Calculated properties

Task: estimate the MACE-MPA-0 (machine-learned potential) result for tetragonal intermetallic CoCu3Sn4 [P4/mmm, tetragonal] (remark: doubtful: it relaxed to a cell whose proportions differ from the given one's by over 8%).
Answer: ΔE_f 0.19 eV/atom

Q: What does DFT-PBEsol give for triclinic intermetallic LuPd3Au [P-1, triclinic]?
A: The ΔE_f is -0.64 eV/atom.

Q: What does DFT (r2SCAN) give for cubic manganese rhodium sulfide MnRh2S4 [Fd-3m, cubic]?
A: The longitudinal sound velocity v_l (polycrystalline) is 5.605 km/s, the polycrystalline transverse sound velocity is 2.901 km/s and the Debye characteristic temperature from elastic data is 369.4 K.

Experiment gives unstrained BaCd2P2 (P-3m1) a highest zone-centre phonon of 262 cm⁻¹ (powder, Raman).
Q: What does DFT-PBEsol give for trigonal barium cadmium phosphide BaCd2P2 [P-3m1, trigonal] ((11-20) in-plane biaxial strain of +3%) (remark: without LO-TO splitting)?
A: The highest Γ-point phonon frequency is 245 1/cm.

Task: estimate the DFT (r2SCAN) result for tetragonal intermetallic Ta2Co [I4/mcm, tetragonal] (-1.6% axial strain in the [001] direction).
Answer: average Poisson strain 0.437 %

Task: estimate the DFT (LDA) result for cubic intermetallic Be5Fe [F-43m, cubic] (+3% strain along the [001] axis, no transverse cell relaxation).
Answer: E_strain 6.110 meV/atom and uniaxial stress (tension positive) 8.530 GPa

Task: estimate the DFT-PBEsol result for Ca5Sc3 [Cmmm].
Answer: Debye characteristic temperature from elastic data 193.6 K

As measured, Si0.5Ge0.5 (diamond-type random alloy, Fd-3m) has a highest zone-centre phonon of 490 cm⁻¹ (film, 300 K, Raman scattering).
Q: What does DFT-PBEsol give for SiGe [P-6m2] (-0.75% biaxial strain in the (10-10) plane) (remark: without LO-TO splitting)?
A: The highest Γ-point phonon frequency is 469 1/cm.

Task: estimate the DFT (r2SCAN) result for hexagonal intermetallic Ti5Pb3 [P63/mcm, hexagonal] (at the lattice parameters of Ti5Sn3).
Answer: electronic DOS in a window of about ±0.4 eV centered on the Fermi energy 0.911 states/eV per atom

Task: estimate the MS2 result for tetragonal palladium nickel silicide PdNi2Si6 [I4/mmm, tetragonal].
Answer: electronic DOS in a window of about ±0.2 eV centered on the Fermi energy 0.319 states/eV per atom

Task: estimate the PET-OMat-S (machine-learned potential) result for trigonal intermetallic Ta2MoIr8Ni [P3m1, trigonal].
Answer: lowest optical phonon frequency at Γ (imaginary shown as negative) -101.0 1/cm

Q: What does DD-r²SCANH give for ZnAl2O4 spinel (+0.5% axial strain in the [110] direction)?
A: The calculated smallest valence-to-conduction band gap at the same k-point is 7.474 eV.

As measured, W2C (orthorhombic, Pbcn) has a band gap of 0 eV (metallic, no gap).
Q: What does DFT-PBEsol give for epsilon-W2C?
A: The calculated bandgap energy is 0.00 eV.

Q: What does LAK give for trigonal Mo2STe3 [P-3m1, trigonal] (ordered P3m1 structure with 14% unlike-atom pairs) (remark: doubtful: it includes the strain energy of another functional's geometry)?
A: The energy relative to the P3m1 ordering with 22% unlike pairs is 3.561 meV/atom.

Q: What does evGW0@r²SCAN give for CTAS (Ca3Al3Si2TaO14)?
A: The calculated smallest valence-to-conduction band gap at the same k-point is 7.785 eV.

Task: estimate the SOGGA result for TiAu2 [I4/mmm].
Answer: electronic DOS in a window of about ±0.2 eV centered on the Fermi energy 0.614 states/eV per atom, average Fermi velocity 2.010 10⁵ m/s, spin polarization near the Fermi level 26.86 % and largest atomic spin magnetic moment 0.210 μ_B

Q: What does r²SCAN+rVV10 give for monoclinic intermetallic CrRu2Rh6 [C2/m, monoclinic] ((001) in-plane biaxial strain of -1.2%)?
A: The electronic DOS in a window of about ±0.2 eV centered on the Fermi energy is 1.022 states/eV per atom, the E_strain is 7.663 meV/atom and the mean in-plane stress σ_∥ (positive = tensile) is -7.892 GPa.

Q: What does DFT-PBEsol give for hexagonal intermetallic GdGa2 [P6/mmm, hexagonal] (+3% strain along the [1-100] axis, no transverse cell relaxation)?
A: The electronic DOS in a window of about ±0.2 eV centered on the Fermi energy is 0.531 states/eV per atom, the average Fermi velocity is 4.857 10⁵ m/s, the spin polarization near the Fermi level is -22.99 %, the largest atomic spin magnetic moment is 6.843 μ_B, the E_strain is 9.724 meV/atom and the uniaxial stress (tension positive) is 4.938 GPa.

Q: What does DFT-PBEsol give for tetragonal neptunium gold germanide NpAu2Ge2 [I4/mmm, tetragonal] (remark: not the ground state)?
A: The net spin moment is 0.82 Bohr magnetons per atom.

When In2Ge2O7 (C2/m) is measured, the band gap is 4.43 eV.
Q: What does DFT (LDA) give for thortveitite-type In2Ge2O7 [C2/m, monoclinic]?
A: The calculated smallest valence-to-conduction band gap at the same k-point is 1.942 eV.

Q: What does r²SCAN+D3(BJ) give for Ge3S4Te2 [P3m1] (+1% biaxial strain in the (0001) plane) (remark: doubtful)?
A: The unit-cell parameter c is 19.18 angstrom and the perpendicular strain ε_⊥ along the (0001) normal is -0.798 %.

Q: What does hybrid DFT (HSE06) give for orthorhombic cesium aluminum telluride CsAlTe2 [Ama2, orthorhombic]?
A: The calculated bandgap energy is 2.91 eV.

Task: estimate the SOGGA result for orthorhombic intermetallic TaTiCo2 [Pmmm, orthorhombic] (atomic ordering with P4/mmm symmetry).
Answer: calculated bandgap energy 0.00 eV

Q: What does DFT-PBEsol give for TmMg3 [Pm-3m] (on the lattice of TmIn3)?
A: The net spin moment is 0.31 Bohr magnetons per atom.

Q: What does PET-OMAD-S (machine-learned potential) give for triclinic zinc indium gallium germanide Zn2In2GaGe [P-1, triclinic] (ordered P-1 structure with 33% unlike-atom pairs) (remark: doubtful)?
A: The total energy with respect to the P1-ordered phase is 3.098 meV/atom.

Q: What does AM05 give for tetragonal calcium indium antimonide CaIn2Sb [P4/mmm, tetragonal] (at p = 3 GPa) (remark: doubtful)?
A: The average Fermi velocity is 7.715 10⁵ m/s.

Q: What does SevenNet-l3i5 (machine-learned potential) give for hexagonal titanium chromium ruthenium nitride Ti2CrRuN4 [P-6m2, hexagonal]?
A: The Voigt–Reuss–Hill shear modulus is 58.26 GPa, the polycrystalline Young's modulus (Hill) is 162.9 GPa, the c11 is 383.2 GPa, the c12 is 210.0 GPa, the c13 is 153.0 GPa and the c33 is 627.2 GPa.

Task: estimate the DFT-PBEsol result for orthorhombic Sc4SbS2 [Cmcm, orthorhombic].
Answer: Debye characteristic temperature from elastic data 396.2 K

Q: What does DFT-PBEsol give for cubic zirconium platinum germanide Zr4Pt7Ge6 [Im-3m, cubic] (at p = 10 GPa)?
A: The electronic DOS in a window of about ±0.4 eV centered on the Fermi energy is 0.711 states/eV per atom.

Q: What does DFT (LDA) give for triclinic C34H44 [P-1, triclinic] (at p = 4.5 GPa)?
A: The calculated bandgap energy is 1.20 eV.

Q: What does DFT-PBEsol give for tetragonal LaV2Si2C [P4/mmm, tetragonal]?
A: The mean atomic volume is 15.1 Å3/atom.

Task: estimate the rMS-RPBEl result for hexagonal intermetallic FeZn2Al6 [P-62m, hexagonal].
Answer: electronic DOS in a window of about ±0.2 eV centered on the Fermi energy 0.394 states/eV per atom